Calculations on BaAsP (space group P6/mmm) (2 + 2 superlattice) with SevenNet-l3i5 (machine-learned potential) yield an average volume per atom of 27.6 A^3/atom.
Calculations on Pb2Sn2SeSTe2 (space group P4/mmm) (2 + 2 superlattice) with DFT (LDA) yield a ΔHf of -0.34 eV/atom.
Calculations on a 2D slab of ordered AlTe₀.₅Se₀.₅ with DFT (LDA) (remark: doubtful) yield an ionization potential (IP) of 5.22 eV.
Calculations on GdScO₃ (space group P-3m1, #164) (4 + 4 superlattice) with MACE-MPA-0 (machine-learned potential) yield an average volume per atom of 12.9 A^3/atom. Measurements on GdScO3 (Pnma) find a volume of 12.47 Å³/atom (diffraction).
Calculations on a 2D slab of TaS₂ with rev-vdW-DF2 yield a work function Φ of 5.24 eV.
With GLLB-SC, we obtain for a 2D slab of Sc₂SeTe₂ a calculated Eg of 1.33 eV.
With DFT-PBE, we obtain for PtPdGe₂ (space group Pmc2₁, #26) an average volume per atom of 16.7 A^3/atom.
Calculations on a 2D slab of NiClBr (two layers, turned 180°, Cl over Ni) with LDA (VWN)+U yield a magnetic moment of 0.67 Bohr magnetons per atom.
With MACE-MPA-0 (machine-learned potential), we obtain for ordered Mg₀.₅Zn₀.₅S₀.₂₅Se₀.₅Te₀.₂₅ (space group P-42₁m, #113) (2 + 2 superlattice) a Hill-averaged shear modulus GH of 20.55 GPa and an E_Hill of 54.08 GPa.
With DFT-PBE, we obtain for a sheet of GeC (two layers, parallel, C over a hollow) (remark: doubtful) an EA of 3.22 eV.
With PBE+D3(BJ), we obtain for a sheet of Bi2SeTe2 (two layers, turned 180°, Te over Te) an EA of 4.45 eV.
Calculations on NbW (space group P4/nmm) (4 + 4 superlattice) with PW91 yield an electronic density of states near the Fermi level (within about 0.4 eV) of 0.687 states/eV per atom.
Calculations on HfZrCN (space group P-6m2, #187) (2 + 2 superlattice) with MACE-MPA-0 (machine-learned potential) yield a Hill-averaged shear modulus GH of 134.1 GPa, an E_Hill of 338.4 GPa, an elastic constant C11 of 452.9 GPa, an elastic constant C12 of 158.6 GPa, an elastic constant C13 of 108.1 GPa and an elastic constant C33 of 474.7 GPa.
With SevenNet-0 (machine-learned potential), we obtain for Li₂CuHgSb₂ (space group P3m1, #156) (1 + 1 superlattice) an average volume per atom of 21.2 A^3/atom.
Calculations on cubic HfO2 (space group Fm-3m) with DFT-PBEsol yield a hole conductivity effective mass (directional harmonic mean) of 0.707 m_e.
Calculations on a sheet of Bi2S3 (two layers, parallel, S over Bi) with PBE+D3(BJ) yield an EA of 5.28 eV.